Calculated properties

Formula, Space group, System, experimental value, Method, Average volume per atom [Å3/atom]
K2W3O9, P-3m1, -, -, PBEsol, 12.6
Ir5Ru3, "Amm2, orthorhombic", (001)-plane biaxial strain: +2.4%, -, PBEsol, 14.2
InO3Sc, "R3c, rhombohedral", -, -, PBEsol, 12.2
SiGe, P-6m2, -, -, GFN1-xTB (tight binding), 23.2
reidite (zirconium silicate), "I41/a, tetragonal", (100)-plane biaxial strain: -2%, unstrained ZrSiO4 (I41/a): volume 9.81 Å³/atom (diffraction), rigid-ion Morse (force field), 9.7
simple cubic antimony, -, -, volume 31.55 Å³/atom (diffraction), RPBE, 30.9
GeNi6Si5, "Pmm2, orthorhombic", (001)-plane biaxial strain: -1.2%, -, PBEsol, 11.4
CoCu3Pt3, "Imm2, orthorhombic", (001)-plane biaxial strain: +0.75%, -, PBEsol, 13.1
Al5Ti3, "Pmmm, orthorhombic", (001)-plane biaxial strain: -1.5%, -, PBE, 15.7
Ga4Hf, "Im-3m, cubic", -, -, PET-OMat-S (machine-learned potential), 24.3
hafnium diselenide, "P21/c, monoclinic", (100)-plane biaxial strain: +1%, -, PET-OMAD-S (machine-learned potential), 22.4
hafnium titanate, "P21, monoclinic", [100] axis strained uniaxially by +0.5%, -, PET-MAD-S 1.6+D3(BJ) (machine-learned potential), 10.6
Al2Ga2InP5, "R3m, rhombohedral", -, -, PBEsol, 21.3
CaC2-type barium peroxide, -, -, volume 16.52 Å³/atom (diffraction), PET-OMAD-S+D3(BJ) (machine-learned potential), 15.8
protoenstatite (magnesium metasilicate), -, -, "volume 10.76 Å³/atom (298 K, diffraction)", MACE-MPA-0 (machine-learned potential), 11.2
SnSi7C5Ge3, Pm, -, -, PBEsol, 13.6